BeSi₂B₂ in Pnma
functional: DFT-r2SCAN
magnetic moment: 0.0 μB/atom

Cu₃WO₆ in Pa3̄, temperature: 300
functional: r2SCAN+U
share of the heat-carrying phonons' scattering that is by four-phonon collisions at 300 K by the Boltzmann equation in r2SCAN+U: 21.2 %
free path beyond which half of the heat is carried at 300 K by the Boltzmann equation in r2SCAN+U: 35.1 nm

ZnBi₂ in P4₁2₁2
functional: DFT-r2SCAN
bulk modulus: 36 GPa

CsRu(CN)₃(1 1 0) surface in Fm3̄m
functional: r2SCAN+rVV10
ionization potential: 5.7 eV

KTaSb₂O₆ in P3̄m1
functional: DFT-r2SCAN
magnetic moment: 0.0 μB/atom

Lu₂SbSe in R3̄m
functional: r2SCAN+rVV10
formation energy: -1.5 eV/atom

post-titanite CaGe₂O₅
functional: r2SCANh
calculated least direct gap: 4.79 eV
density: 5.12 g/cm³
energy above competing phases: -10 meV/atom
experiment: CaGe2O5 (phase not stated): density 4.86 g/cm³

K₂HfReO₆ in R3̄m
functional: G₀W₀@r2SCAN
narrowing of the bands at the Fermi level by G0W0 from r2SCAN: 2 %
occupied bandwidth by G0W0 from r2SCAN: 0.69 eV
quasiparticle weight Z at the Fermi level by G0W0 from r2SCAN: 0.50

Be₂GeO₄ in Pmn2₁
functional: DFT-r2SCAN
density: 3.95 g/cm³
cohesive energy: 5.68 eV/atom
experiment: Be2GeO4 (R-3): density 3.868 g/cm³

Hf₄Si₃AsTe₄ in P4̄2m
functional: DFT-r2SCAN
shear modulus: 31 GPa
Young's modulus: 74 GPa

Ni5Al6O14 in P2/m
functional: DFT-r2SCAN
volume: 9 Å³/atom

Cu₂SnO₃ in P1̄
functional: DFT-r2SCAN
volume: 13 Å³/atom

Th2SBr2 in R-3m, (0001) surface
functional: r2SCAN+rVV10
work function: 3.4 eV

As3N in R-3m
functional: r2SCAN+rVV10
bulk modulus: 41 GPa

ReOsGaAl₂Si in C2
functional: HSEsol, of the electrons alone, at long wavelengths
birefringence: 0.470
refractive index: 4.205

Na₂Ta₃S₆ in R32
functional: anisotropic Eliashberg theory in r2SCAN
superconducting temperature by anisotropic Eliashberg theory in r2SCAN: 1.1 K

KAuS in Cmcm
functional: G₀W₀@r2SCAN
least direct gap by G0W0 from r2SCAN: 3.92 eV
excess of the least direct gap over the band gap by G0W0 from r2SCAN: 0.21 eV

Zr₄N₅(3 1 2̄) surface in C2/m
functional: DFT-PBEsol
work function: 2.8 eV

2H-WTe₂ in P6₃/mmc
functional: DFT-r2SCAN
electronic permittivity by r2SCAN: 14.43

FeCoNi₂ in P4/mmm, pair: Co Ni
functional: a learned potential, in random cells that it relaxed and DFT didn't
ordering energy by a learned potential, in cells that it relaxed and DFT didn't: 2 meV per atom

Ti₂SnO₆ in P3̄1m
functional: DFT-r2SCAN
shear modulus: 119 GPa
Young's modulus: 303 GPa

In₃O₄(3 1 1) surface in Fd3̄m
functional: DFT-r2SCAN
work function: 4.2 eV

Sr3BiN in Pm-3m, temperature: 300
functional: derived from AMSET without the carriers' screening of phonons (r2SCAN's bands fitted to HSE06's, with spin-orbit coupling), and from the phonons' Boltzmann equation (r2SCAN)
peak figure of merit with holes at 900 K for the lattice scaled from 300 K: 0.38

Pb₃BiNiNb₃O₁₃ in Pc
functional: DFT-r2SCAN
density: 7.71 g/cm³
energy above competing phases: 24 meV/atom
cohesive energy: 5.53 eV/atom

LiSrN in Pnma, temperature: 300
functional: Boltzmann equation in PET-MAD, on a structure that the potential relaxed and DFT didn't
mean lattice thermal conductivity at 300 K by the Boltzmann equation in a learned potential: 5.85 W/(m K)
lattice thermal conductivity in its best direction at 300 K by the Boltzmann equation in a learned potential: 8.73 W/(m K)
lattice thermal conductivity in its worst direction at 300 K by the Boltzmann equation in a learned potential: 4.35 W/(m K)
ratio of the best direction's lattice thermal conductivity to the worst's at 300 K by the Boltzmann equation in a learned potential: 2.01
mean lattice thermal conductivity with one isotope of each element at 300 K by the Boltzmann equation in a learned potential: 5.91 W/(m K)
mean width of the phonons, as a share of their frequency, at 300 K by the Boltzmann equation in a learned potential: 2.90 %

TlInSe2 in Fd-3m
functional: DFT-r2SCAN
density: 7.37 g/cm³
energy above competing phases: 74 meV/atom
cohesive energy: 2.99 eV/atom
experiment: TlInSe2 (tetragonal, I4/mcm): density 7.18 g/cm³ (single crystal, 293 K)

Ir5SiB2 in I4/mcm
functional: DFT-PBEsol
magnetic moment: 0.0 μB/atom

Zn₄Sn₃TaN₈ in Cm
functional: DFT-r2SCAN
formation energy: -0.2 eV/atom

BiScSe in P4/nmm
functional: r2SCAN+rVV10
magnetic moment: 0.0 μB/atom

Na₄AgAu in P4/mcc
functional: r2SCAN+rVV10
shear modulus: 11 GPa
Young's modulus: 29 GPa

Cs₄Mg₃Br₄Cl₆ in Cmce
functional: PBE0
calculated least direct gap: 6.31 eV
calculated band gap with spin-orbit coupling: 6.18 eV
density: 3.32 g/cm³
energy above competing phases: 11 meV/atom

Si₃N₄ in R3c
functional: DFT-r2SCAN
bulk modulus: 239 GPa
experiment: Si3N4 (P63/m): bulk modulus 270 GPa (equation of state)